{"compound": "Sc₅GeNb₁₈S₃₆", "space_group": "P312", "method": "r2SCAN+rVV10", "Wulff-averaged surface energy [J/m²]": 0.65, "percentage area of the main crystallographic form in the equilibrium habit [%]": 73, "Wulff shape flatness": 5.11, "crystal elongation from the Wulff construction": 1, "equilibrium crystal shape (ECS) sphericity Ψ": 0.61, "formation energy of a 5-nanometer particle [eV/atom]": -1.398}
{"compound": "FeNi3", "space_group": "C2/m", "method": "r2SCAN", "Wulff-averaged surface energy [J/m²]": 2.35, "Wulff shape flatness": 1.03, "crystal elongation from the Wulff construction": 1, "equilibrium crystal shape (ECS) sphericity Ψ": 0.93, "formation energy of a 5-nanometer particle [eV/atom]": 0.098}
{"compound": "KCuCr₂O₄", "space_group": "P3̄m1", "method": "r2SCAN+U", "Wulff-averaged surface energy [J/m²]": 0.87, "percentage area of the main crystallographic form in the equilibrium habit [%]": 56, "Wulff shape flatness": 1.06, "crystal elongation from the Wulff construction": 1, "equilibrium crystal shape (ECS) sphericity Ψ": 0.87, "formation energy of a 5-nanometer particle [eV/atom]": -1.857}
{"compound": "TbLu₃Fe₄Si₈", "space_group": "Pm", "system": "face: (1 0 0)", "method": "r2SCAN", "Wulff-averaged surface energy [J/m²]": 1.74, "percentage area of the main crystallographic form in the equilibrium habit [%]": 22, "Wulff shape flatness": 1.14, "crystal elongation from the Wulff construction": 1.09, "equilibrium crystal shape (ECS) sphericity Ψ": 0.94, "formation energy of a 5-nanometer particle [eV/atom]": -0.378}
{"compound": "chalcopyrite LiGaTe₂", "method": "r2SCAN+rVV10", "Wulff-averaged surface energy [J/m²]": 0.45, "percentage area of the main crystallographic form in the equilibrium habit [%]": 47, "Wulff shape flatness": 1, "crystal elongation from the Wulff construction": 1.08, "equilibrium crystal shape (ECS) sphericity Ψ": 0.93, "formation energy of a 5-nanometer particle [eV/atom]": -0.608}
{"compound": "SrBiO₃", "space_group": "P2₁/c", "method": "r2SCAN", "Wulff-averaged surface energy [J/m²]": 0.71, "percentage area of the main crystallographic form in the equilibrium habit [%]": 31, "Wulff shape flatness": 1.02, "crystal elongation from the Wulff construction": 1.03, "formation energy of a 5-nanometer particle [eV/atom]": -1.905}
{"compound": "Pt", "space_group": "P6₃/mmc", "measured": "Pt (Fm-3m): mean surface energy = 2.49 J/m² (by extrapolating the liquid's surface tension to 0 K)", "method": "r2SCAN", "Wulff-averaged surface energy [J/m²]": 1.71, "percentage area of the main crystallographic form in the equilibrium habit [%]": 31, "Wulff shape flatness": 1.02, "crystal elongation from the Wulff construction": 1, "equilibrium crystal shape (ECS) sphericity Ψ": 0.94, "formation energy of a 5-nanometer particle [eV/atom]": 0.243}
{"compound": "Ga₄Si₉P₁₀Te₃", "space_group": "Pm3̄", "method": "r2SCAN+rVV10", "remark": "with most of the surface rearranged", "Wulff-averaged surface energy [J/m²]": 0.64, "Wulff shape flatness": 1, "crystal elongation from the Wulff construction": 1, "equilibrium crystal shape (ECS) sphericity Ψ": 0.96, "formation energy of a 5-nanometer particle [eV/atom]": -0.091}
{"compound": "LiMgScTe3", "space_group": "P6322", "method": "r2SCAN+rVV10", "Wulff-averaged surface energy [J/m²]": 0.63, "percentage area of the main crystallographic form in the equilibrium habit [%]": 33, "Wulff shape flatness": 1, "crystal elongation from the Wulff construction": 1.03, "equilibrium crystal shape (ECS) sphericity Ψ": 0.97, "formation energy of a 5-nanometer particle [eV/atom]": -1.107}
{"compound": "YMnFeO₄", "space_group": "C2/m", "method": "r2SCAN", "Wulff-averaged surface energy [J/m²]": 0.75, "percentage area of the main crystallographic form in the equilibrium habit [%]": 42, "Wulff shape flatness": 1.02, "crystal elongation from the Wulff construction": 1.03, "equilibrium crystal shape (ECS) sphericity Ψ": 0.85, "formation energy of a 5-nanometer particle [eV/atom]": -2.466}
{"compound": "Ru2O5", "space_group": "P42/mnm", "method": "r2SCAN", "Wulff-averaged surface energy [J/m²]": 0.69, "percentage area of the main crystallographic form in the equilibrium habit [%]": 50, "Wulff shape flatness": 1, "crystal elongation from the Wulff construction": 1.83, "formation energy of a 5-nanometer particle [eV/atom]": -0.859}
{"compound": "Sr₃Al₁₀Si₂", "space_group": "I4/mmm", "method": "r2SCAN", "Wulff-averaged surface energy [J/m²]": 0.73, "Wulff shape flatness": 1.14, "crystal elongation from the Wulff construction": 1, "equilibrium crystal shape (ECS) sphericity Ψ": 0.94, "formation energy of a 5-nanometer particle [eV/atom]": -0.130}
{"compound": "Li₉Ba₂Cu₁₉", "space_group": "P3̄m1", "method": "r2SCAN+rVV10", "remark": "with most of the surface rearranged", "Wulff-averaged surface energy [J/m²]": 0.52, "percentage area of the main crystallographic form in the equilibrium habit [%]": 67, "Wulff shape flatness": 4.17, "crystal elongation from the Wulff construction": 1, "equilibrium crystal shape (ECS) sphericity Ψ": 0.67, "formation energy of a 5-nanometer particle [eV/atom]": 0.119}
{"compound": "NaLiLa₆Co₄Zn₂B₄", "space_group": "P4mm", "method": "r2SCAN+rVV10", "Wulff-averaged surface energy [J/m²]": 0.84, "percentage area of the main crystallographic form in the equilibrium habit [%]": 55, "Wulff shape flatness": 2.67, "crystal elongation from the Wulff construction": 1, "equilibrium crystal shape (ECS) sphericity Ψ": 0.78, "formation energy of a 5-nanometer particle [eV/atom]": -0.143}
{"compound": "Ba₃GeO", "space_group": "Im3̄", "method": "r2SCAN+rVV10", "Wulff-averaged surface energy [J/m²]": 0.57, "percentage area of the main crystallographic form in the equilibrium habit [%]": 98, "Wulff shape flatness": 1, "crystal elongation from the Wulff construction": 1, "equilibrium crystal shape (ECS) sphericity Ψ": 0.91, "formation energy of a 5-nanometer particle [eV/atom]": -1.403}
{"compound": "CsNi₂₀Sn₄Te₈", "space_group": "Cmmm", "method": "r2SCAN+rVV10", "Wulff-averaged surface energy [J/m²]": 0.38, "percentage area of the main crystallographic form in the equilibrium habit [%]": 75, "Wulff shape flatness": 5.91, "crystal elongation from the Wulff construction": 1, "equilibrium crystal shape (ECS) sphericity Ψ": 0.58, "formation energy of a 5-nanometer particle [eV/atom]": -0.139}
{"compound": "Hf₇TeO₁₆", "space_group": "P2₁", "system": "face: (1 1 -4)", "method": "r2SCAN", "Wulff-averaged surface energy [J/m²]": 0.68, "percentage area of the main crystallographic form in the equilibrium habit [%]": 59, "crystal elongation from the Wulff construction": 1.03}
{"compound": "CaPdC₃", "space_group": "P6/mmm", "method": "r2SCAN", "Wulff-averaged surface energy [J/m²]": 0.86, "percentage area of the main crystallographic form in the equilibrium habit [%]": 59, "Wulff shape flatness": 4.4, "crystal elongation from the Wulff construction": 1, "equilibrium crystal shape (ECS) sphericity Ψ": 0.67, "formation energy of a 5-nanometer particle [eV/atom]": -0.132}
{"compound": "Y₈ThC₂N₄F₆", "space_group": "C2/m", "method": "r2SCAN", "Wulff-averaged surface energy [J/m²]": 0.56, "percentage area of the main crystallographic form in the equilibrium habit [%]": 61, "Wulff shape flatness": 3.97, "crystal elongation from the Wulff construction": 1.09, "equilibrium crystal shape (ECS) sphericity Ψ": 0.64, "formation energy of a 5-nanometer particle [eV/atom]": -2.468}
{"compound": "K5Mn2O8(O2)2", "space_group": "P-1", "method": "r2SCAN", "Wulff-averaged surface energy [J/m²]": 0.25, "percentage area of the main crystallographic form in the equilibrium habit [%]": 31, "Wulff shape flatness": 1.11, "crystal elongation from the Wulff construction": 1.23, "equilibrium crystal shape (ECS) sphericity Ψ": 0.88, "formation energy of a 5-nanometer particle [eV/atom]": -1.443}
{"compound": "1T-PdSe₂", "method": "r2SCAN+rVV10", "Wulff-averaged surface energy [J/m²]": 0.50, "percentage area of the main crystallographic form in the equilibrium habit [%]": 38, "Wulff shape flatness": 2.27, "crystal elongation from the Wulff construction": 1, "equilibrium crystal shape (ECS) sphericity Ψ": 0.82, "formation energy of a 5-nanometer particle [eV/atom]": -0.234}
{"compound": "Zr₂MoCN₂", "space_group": "I4/mmm", "method": "r2SCAN", "Wulff-averaged surface energy [J/m²]": 1.23, "percentage area of the main crystallographic form in the equilibrium habit [%]": 59, "Wulff shape flatness": 1.41, "crystal elongation from the Wulff construction": 1, "equilibrium crystal shape (ECS) sphericity Ψ": 0.80, "formation energy of a 5-nanometer particle [eV/atom]": -1.085}
{"compound": "Hf₄Si₅Se", "space_group": "Cmcm", "method": "r2SCAN", "Wulff-averaged surface energy [J/m²]": 0.61, "percentage area of the main crystallographic form in the equilibrium habit [%]": 73, "Wulff shape flatness": 5.37, "crystal elongation from the Wulff construction": 1.16, "equilibrium crystal shape (ECS) sphericity Ψ": 0.58, "formation energy of a 5-nanometer particle [eV/atom]": -0.704}
{"compound": "TaNb₂CdP₂S₂", "space_group": "P6̄m2", "method": "r2SCAN", "Wulff-averaged surface energy [J/m²]": 0.64, "percentage area of the main crystallographic form in the equilibrium habit [%]": 71, "Wulff shape flatness": 4.78, "crystal elongation from the Wulff construction": 1, "equilibrium crystal shape (ECS) sphericity Ψ": 0.63, "formation energy of a 5-nanometer particle [eV/atom]": -0.871}